Pb(OH)Cl (Pnma): theory against experiment

Highest zone-center phonon (calculated without LO-TO splitting). Calculations give 3750 cm⁻¹ with r2SCAN. Experiment gives 3506 cm⁻¹ (Raman microscopy).